First-principles data

When orthorhombic CaBr2 is calculated with PET-OMat-S+D3(BJ) (machine-learned potential), the formation energy is -2.33 eV/atom. Measurements on CaBr2 (Pnnm) find a formation enthalpy of -683.7 kJ/mol, or -2.362 eV/atom (quoted from a thermochemical compilation).
When MnP-type PtGe (-0.8% (001) biaxial strain) is calculated with DFT (PBEsol), the density of states within about 0.2 eV of the Fermi level is 0.255 states/eV per atom, the energy relative to the unstrained cell is 1.716 meV/atom and the mean in-plane stress, positive in tension is -1.918 GPa.
We ran DFT (PBEsol) on MoNbAg2Al4 (Pmm2, no. 25) and found that its lattice constant a is 3.847 Å, its lattice constant b is 3.923 Å, its lattice constant c is 8.434 Å, its density is 6.685 g/cm³, its mean distance to the nearest neighbour is 2.742 Å and its shortest distance from Ag to its first shell of neighbours is 2.734 Å.
We ran PET-MAD-S 1.6 (machine-learned potential) on HfNbC2 (P4/mmm) and found that its formation energy is -0.91 eV/atom.
When ZrTiO4 (Cmmm, no. 65) (-1.6% (100) biaxial strain) is calculated with DFT (PBE), the lowest optical phonon at the zone centre (negative if imaginary) is -123.8 cm⁻¹, the mean electronic relative permittivity is 6.406 and the long-wavelength refractive index (mean over directions) is 2.531. Measurements on ZrTiO4 (Pbcn) find a refractive index of 2.2 (film, at 500 nm).
We ran MACE-MPA-0 (machine-learned potential) on Ga7AlP8 (P-4m2, no. 115) (+1.2% (001) biaxial strain) and found that its energy relative to the unstrained cell is 2.218 meV/atom and its mean in-plane stress, positive in tension is 1.410 GPa.
We ran SCAN on an ultrathin sheet of HfSn3S4Se4 and found that its calculated smallest direct gap is 1.127 eV.
When rhombohedral graphite (C) (R-3m, no. 166) (-2% (0001) biaxial strain) is calculated with rev-vdW-DF2 (remark: without LO-TO splitting), the highest zone-center phonon frequency is 1680 cm-1. Experiment gives unstrained C (diamond, Fd-3m) a highest zone-centre phonon of 1331 cm⁻¹ (Raman).